| compound | symmetry | system | method | remark | result | measured |
|---|---|---|---|---|---|---|
| rhombohedral In6GaAs7 | No. 160 | (0001) biaxial strain, ε = +0.5% | DFT (PBE) | - | volume 29.0 Å³ per atom | - |
| GeO | Cmc21 | - | DFT-LDA | - | hole mass (harmonic mean over directions) 1.140 m_e | - |
| monoclinic RhPtCo3Al10 | No. 6 | (001) biaxial strain, ε = +1.5% | DFT (PBEsol) | - | volume 15.9 Å³ per atom | - |
| tetragonal AgCu | No. 123 | uniaxial strain ∥ [001]: +3% | r2SCAN meta-GGA | doubtful: the k-mesh, or the interpolation on it, may be too coarse | energy relative to the unstrained cell 2.750 meV/atom; uniaxial stress, positive in tension 2.080 GPa | - |
| Td-WTe2 | - | uniaxial strain ∥ [010]: +2% | r2SCAN+D3(BJ) | - | lattice constant a 3.485 Å; lattice constant b 6.399 Å; lattice constant c 14.14 Å; density 9.247 g/cm³; mean distance to the nearest neighbour 2.742 Å; shortest distance from W to its first shell of neighbours 2.700 Å | WTe2 (orthorhombic Td, Pmn21): a = 3.496, b = 6.282, c = 14.073 Å (earlier experimental lattice parameter, on the paper's own axes); unstrained WTe2 (orthorhombic, Pmn21): density 9.43 g/cm³ (298 K) |
| orthorhombic Ga2AlB3P6 | No. 38 | - | r2SCAN+D3(BJ) | doubtful: it includes the strain energy of another functional's geometry | formation energy 0.41 eV per atom | - |
| monoclinic TiSi2O6 | No. 5 | +2% equibiaxial strain in (100), other strain components zero | DFT (PBE) | - | hole mass (harmonic mean over directions) 2.721 m_e; energy relative to the unstrained cell 2.217 meV/atom; mean in-plane stress, positive in tension 1.067 GPa | - |
| tetragonal Cs2CdPbBr6 | No. 123 | (100) biaxial strain, ε = +3% | DFT-LDA | - | calculated band gap 0.63 eV | - |
| hexagonal SnO2 | No. 180 | - | WC | - | calculated smallest direct gap 1.829 eV | SnO2 (P42/mnm): band gap 3.6 eV (bulk) |
| CaBe2Sb2 | P-3m1 | - | PET-OMAD-S (machine-learned potential) | - | volume 21.5 Å³ per atom | - |
| rock-salt TaC | Fm-3m | -3% biaxial strain in the (001) plane | DFT-LDA | without LO-TO splitting | highest zone-center phonon 673 cm⁻¹ | - |
| cubic InAg3Li4S4 | No. 215 | - | DFT (PBE) | - | hole mass (harmonic mean over directions) 1.238 m_e | - |
| bcc Fe | Im-3m | - | r2SCAN meta-GGA | - | volume 11.7 Å³ per atom | volume 11.70 Å³/atom (8 K, diffraction) |
| hexagonal AuAg2Sn | No. 187 | - | DFT (PBE) | doubtful: it includes the strain energy of another functional's geometry | formation energy 0.15 eV per atom | - |
| tetragonal MgLuIn3Tl3 | No. 115 | - | DFT (PBEsol) | - | formation energy -0.13 eV per atom | - |
| tetragonal BaSrTi2O6 | No. 123 | (110) biaxial strain, ε = -1% | r2SCAN meta-GGA | - | lattice constant a 3.948 Å; lattice constant c 7.830 Å; density 5.669 g/cm³; mean distance to the nearest neighbour 2.116 Å; shortest distance from O to its first shell of neighbours 1.923 Å; longest distance from O to its first shell of neighbours 1.992 Å | - |
| trigonal YAl5N6 | No. 164 | - | PET-OMAD-S (machine-learned potential) | - | volume 9.3 Å³ per atom | - |
| rhombohedral InAlO3 | No. 161 | - | DFT (PBEsol) | - | calculated smallest direct gap 2.395 eV | - |
| Ga4AlAs5 | I-4 | - | DFT (PBEsol) | - | electron effective mass 0.03 electron masses | - |
| orthorhombic TaMo3C4 | No. 65 | at the lattice parameters of TaNb3C4 | TPSS | - | density of states within about 0.2 eV of the Fermi level 0.602 states/eV per atom | - |
| orthorhombic TaMo2ReS8 | No. 25 | - | PET-OMAD-S+D3(BJ) (machine-learned potential) | - | lowest optical phonon at the zone centre (negative if imaginary) 34.96 cm⁻¹ | - |
| monoclinic MoTeC2Se2 | No. 10 | - | DFT-LDA | - | density 5.565 g/cm³; mean distance to the nearest neighbour 2.148 Å; lattice constant a 6.292 Å; lattice constant b 2.865 Å; lattice constant c 7.004 Å; β of the conventional cell 106.6 ° | - |
| tetragonal Ba4TiV2O10 | No. 139 | - | r2SCAN meta-GGA | - | largest spin moment on one atom 0.990 μB | - |
| Pd2Ni2SnSi3 | Pm | - | DFT (PBE) | - | density of states within about 0.2 eV of the Fermi level 0.300 states/eV per atom | - |
| tetragonal HfZrN2 | No. 123 | - | DFT (PBE) | - | density of states within about 0.2 eV of the Fermi level 0.309 states/eV per atom; mean Fermi velocity 10.07 10⁵ m/s | - |
| monoclinic Ta5TiC3Si3 | No. 8 | - | SevenNet-0 (machine-learned potential) | - | formation energy -0.52 eV per atom | - |
| delta3-MoN | - | (0001) biaxial strain, ε = -1% | DFT-LDA | doubtful: the average over energy may be far from the value at the Fermi level itself, and can even change the other way | density of states within about 0.4 eV of the Fermi level 0.412 states/eV per atom | - |
| GeBiSbSe4 | - | two-dimensional (2D) nanosheet | DFT (PBE) | doubtful | ionization energy 5.61 eV | - |
| monoclinic HfTiGe2 | No. 11 | - | DFT (PBEsol) | - | density of states at the Fermi level 0.193 states/eV per atom | - |
| nitratine (NaNO3) | R-3c | +0.75% biaxial strain in the (11-20) plane | DFT (PBE) | doubtful: the differences between the cells may be largely numerical noise or rounding | electron effective mass 2.43 electron masses | - |
| tetragonal CoNiSi4 | No. 123 | (001) biaxial strain, ε = +1.5% | DFT (PBEsol) | - | strain normal to the (001) plane -1.617 % | - |
| trigonal Cd2HgF6 | No. 164 | - | DFT (PBEsol) | - | volume 13.5 Å³ per atom | - |